DFT results

Cd2HgMgS4 [I-42m, No. 121] was studied in HSE06, where its computed direct band gap equals 2.21 eV.

NaYO2 [C2/c] was studied in HSE06, where its computed direct band gap equals 5.93 eV, its computed electronic band gap Eg with SOC included equals 5.90 eV, its density equals 4.40 g/cc and its signed distance to the hull of all other phases (positive above) equals -116 meV/atom.

AlZn2AgTe4 [I-42m, No. 121] was studied in HSE06, where its computed direct band gap equals 2.08 eV and its computed electronic band gap Eg with SOC included equals 1.83 eV.

RuNdCa2O6 [Pc, No. 7] was studied in HSE06 (remark: 4f levels left out), where its computed direct band gap equals 2.85 eV and its computed electronic band gap Eg with SOC included equals 2.67 eV.

natroxalate (Na2C2O4) was studied in HSE06, where its computed direct band gap equals 5.14 eV.

SnCsSbTe3 [P2_1/m, No. 11] was studied in HSE06, where its computed direct band gap equals 1.15 eV.

Y2SrF8 [C2/m, No. 12] was studied in HSE06, where its computed direct band gap equals 9.86 eV.

Within HSE06, Rb2S2 [P-62m, No. 189] is found to have a computed direct band gap of 2.78 eV.

MoYB4 [Pbam, No. 55] (no spin) was studied in r2SCAN, where its computed direct band gap equals 0.46 eV. In the lab, MoYB4 (Pbam) shows a band gap of 0.28 eV (resistivity vs temperature).

Ga3K [I-4m2, No. 119] was studied in HSE06, where its computed direct band gap equals 0.68 eV.

Within r2SCAN+U, Ti2CrO5 [P-1, No. 2] is found to have a computed direct band gap of 0.84 eV.

Within HSE06, zinc-blende GaN [F-43m] is found to have a computed direct band gap of 3.00 eV. In experiments on it, the band gap is 3.3 eV (zincblende, 0 K).

Ca3K2I8 [C2/m, No. 12] was studied in HSE06, where its computed direct band gap equals 5.11 eV.

NaC2H3N4·2H2O [Pnma, No. 62] was studied in HSE06, where its computed direct band gap equals 6.36 eV.

TiCrAgS4 [I2_12_12_1, No. 24] was studied in HSE06, where its computed direct band gap equals 0.68 eV and its computed electronic band gap Eg with SOC included equals 0.67 eV.

MgNa4Si2Se6 [C2, No. 5] was studied in HSE06, where its computed direct band gap equals 3.77 eV. When it is measured, the band gap is 2.85 eV (UV-vis-NIR diffuse reflectance).

Within HSE06, RbSbO2 [C2/c, No. 15] is found to have a computed direct band gap of 3.23 eV.

PtSiSb [Pbca, No. 61] was studied in r2SCAN+rVV10, where its computed direct band gap equals 0.39 eV.

Ti2Ba3O7 [I4/mmm, No. 139] was studied in HSE06, where its computed direct band gap equals 3.42 eV.

Cd2HgTe3 [Cc, No. 9] was studied in HSE06, where its computed direct band gap equals 0.95 eV, its density equals 6.33 g/cc and its signed distance to the hull of all other phases (positive above) equals 3 meV/atom.

Within HSE06, GaSrLiN2 [C2/m, No. 12] is found to have a computed direct band gap of 3.17 eV.

Within HSE06, PdNa2H4 [I4/mmm, No. 139] is found to have a computed direct band gap of 3.47 eV.

YLiS2 [R-3m, No. 166] was studied in HSE06, where its computed direct band gap equals 4.01 eV and its computed electronic band gap Eg with SOC included equals 2.89 eV.

BeNa2B2O5 [C2/c, No. 15] was studied in HSE06, where its computed direct band gap equals 6.81 eV.